Calculated properties

Crystal  Space group  Case  Functional  Result  observed
NaBiCo2O6  R3, No. 146  -  HSE06  theoretical band gap 0.7 eV  -
W2IrC  P-6m2, No. 187  -  PBE  theoretical band gap 0.0 eV  -
BaCuSn  P63/mmc, No. 194  -  r2SCAN  magnetic moment per atom 0.0 Bohr magnetons per atom  -
Ho3InN  Pm-3m  -  r2SCAN  V/N 22 Å³/atom  volume = 21.59 Å³/atom (diffraction)
Rb2PaTaSe6  P63mc, No. 186  no spin  r2SCAN+rVV10  theoretical band gap 0.1 eV  -
KLaGeSe4  P21  -  r2SCAN+rVV10  magnetic moment per atom 0.0 Bohr magnetons per atom  -
GdPd2Hg  Fm-3m, No. 225  -  r2SCAN  modulus of elasticity in shear 14 GPa; Young's modulus 41 GPa  -
YFe2N2  P-3m1  -  r2SCAN  V/N 12 Å³/atom  -
rock salt HgS  Fm-3m, No. 225  -  r2SCAN+rVV10  crystal density 9.36 g/cc; signed distance to the hull of all other phases (positive above) 142 meV atom⁻¹; energy of cohesion 2.01 eV per atom; D(EF) 0.50 per eV per atom  HgS (cinnabar, P3121): density = 8.18 g/cm³ (typical value for natural mineral); HgS (phase not stated): cohesive energy = 2.03 eV per atom (heats of formation)
SrRhH8  I4mm  -  r2SCAN  theoretical band gap 0.0 eV  -
NaAsTe2  C2/c, No. 15  -  r2SCAN  magnetic moment per atom 0.0 Bohr magnetons per atom  -
KMnCl2F2  C2/m, No. 12  -  r2SCAN  magnetic moment per atom 0.0 Bohr magnetons per atom  -
MoPt2  Immm, No. 71  -  a calculation of the electrons' pair interaction (RPA screening on LDA's bands)  screened Coulomb parameter N(EF)⟨W⟩_FS 0.24  -
NaCuGe2O6  Cm  -  r2SCAN+rVV10  V/N 12 Å³/atom  -
Pd6Al2B  P-62m, No. 189  -  r2SCAN  crystal density 9.60 g/cc; signed distance to the hull of all other phases (positive above) 37 meV atom⁻¹; energy of cohesion 4.83 eV per atom; D(EF) 0.35 per eV per atom  -
RbWF4  P4/mbm  -  r2SCAN  magnetic moment per atom 0.0 Bohr magnetons per atom  -
K5AuBi2  I4/mcm, No. 140  -  r2SCAN+rVV10  formation energy per atom -0.4 eV per atom  -
rutile SnO2  -  -  r2SCAN  crystal density 6.90 g/cc; energy of cohesion 4.85 eV per atom  density = 7 g/cm³ (288 to 298 K), cohesive energy = 4.76 eV per atom (heats of formation)
Ca4FeO5  R-3m, No. 166  element: Fe  PBEsol+U+V  mean linear-response U 6.63 eV; average metal–ligand intersite Hubbard V from linear response 0.64 eV; d-projected weight at the valence-band maximum (VBM) within PBEsol+U+V 21 %  -
ZrCoPH  P4/nmm, No. 129  -  r2SCAN  crystal density 6.74 g/cc; energy of cohesion 4.91 eV per atom; D(EF) 0.25 per eV per atom  -
ScMn6GaPb5  Pmm2, No. 25  -  r2SCAN  maximum on-site magnetic moment 4.07 μB; spontaneous magnetization 0.03 T; magnitude of the spin polarisation P at the Fermi energy 4 %  -
Rh2Ge3S3  R-3, No. 148  -  HSE06  theoretical band gap 0.0 eV  -
PbSnS2  Pmn21, No. 31  -  r2SCAN+rVV10  V/N 25 Å³/atom  -
NiGaGe  Cmce, No. 64  no spin  r2SCAN  V/N 14 Å³/atom  -